Calculated properties

At the PBEsol+D3(BJ) level, MgPbZnSe$_{3}$ [P3m1] shows an average volume per atom of 27.1 Å^3/atom. According to PBEsol, RaPbSeO6 [P312] (on the lattice of RaPbTeO6) has a lowest optical phonon frequency at Γ (imaginary shown as negative) of 64.81 1/cm. At the PBEsol level, Ti3Ru [Immm] shows an average volume per atom of 15.2 Å^3/atom. According to WC, MnGe (manganese monogermanide) [P2$_{1}$3] (P = 15 GPa) has a calculated bandgap energy of 0.00 eV. In the lab, MnGe (P213) at ambient pressure shows a band gap of 0 eV (a metal, no gap).